Simulation summary

[r2SCAN meta-GGA] In6P3SbAs2 in P31m: computed largest spacing between adjacent energy levels near the Fermi level = 0.294 eV, computed HOMO-LUMO gap = 0.294 eV
[DFT-LDA] thenardite (Na2SO4) in Fddd, F substituting for O, 1 in 16: computed largest spacing between adjacent energy levels near the Fermi level = 2.985 eV, computed HOMO-LUMO gap = 0.778 eV
[GGA-PBEsol] InGaS2 in Pmn21 (remark: doubtful): computed largest spacing between adjacent energy levels near the Fermi level = 1.420 eV, computed HOMO-LUMO gap = 1.420 eV
[HSEsol] orthorhombic ditantalum pentoxide (Ta2O5) in Cmmm, N(O) (site 1 of 3), on 1 of 20 sublattice sites (remark: doubtful): computed largest spacing between adjacent energy levels near the Fermi level = 2.099 eV [observed: undoped Ta2O5 (phase not stated): band gap 4.0 eV]
[r2SCAN+D3(BJ)] rhombohedral gallium monosulfide (GaS) in R-3m, C(Ga), 25% C-doped: computed largest spacing between adjacent energy levels near the Fermi level = 0.234 eV, computed HOMO-LUMO gap = 0.000 eV [observed: GaS (3-layer polytype, R-3m): band gap 2.55 eV (film, room-temperature photoluminescence)]
[DFT-LDA] trigonal Al2 In1 Sb3 in P3m1, Zn(In) (site 2 of 2), 16.7% Zn-doped: computed largest spacing between adjacent energy levels near the Fermi level = 0.371 eV, computed HOMO-LUMO gap = 0.000 eV
[HSEsol] cubic Ba2 O6 Ti1 Zr1 in Fm-3m: computed largest spacing between adjacent energy levels near the Fermi level = 3.842 eV, computed HOMO-LUMO gap = 3.842 eV [observed: Ba2 O6 Ti1 Zr1 (alloy, Pm-3m): band gap 3.3 eV (diffuse reflectance)]
[GGA-PBEsol] SiGe in P3m1: computed largest spacing between adjacent energy levels near the Fermi level = 0.403 eV, computed HOMO-LUMO gap = 0.403 eV [observed: Si0.5Ge0.5 (alloy, amorphous): optical gap 1.45 eV (film, hydrogenated a-Si,Ge:H, about 50 at.% Ge, glow discharge, Tauc plot)]